First-principles data

monoclinic SrSnP2O8 [C2/m, monoclinic] by r²SCAN → formation energy per atom -2.63 eV atom⁻¹
orthorhombic sodium gold zirconium telluride NaAu3ZrTe4 [Imm2, orthorhombic] by vdW-DF3-opt2 → formation energy per atom -0.36 eV atom⁻¹
PtB2SiO6 [R-3] by AM05+SOC → density of states within about 0.2 eV of the Fermi energy 0.952 states/eV per atom
hexagonal La-Ga compound LaGa2 [P6/mmm, hexagonal], (11-20) biaxial strain, ε = -2.4% by GGA-PBEsol → cell volume per atom 22.4 Å³/atom; vs measured: unstrained LaGa2 (P6/mmm): volume = 23.71 Å³/atom (diffraction)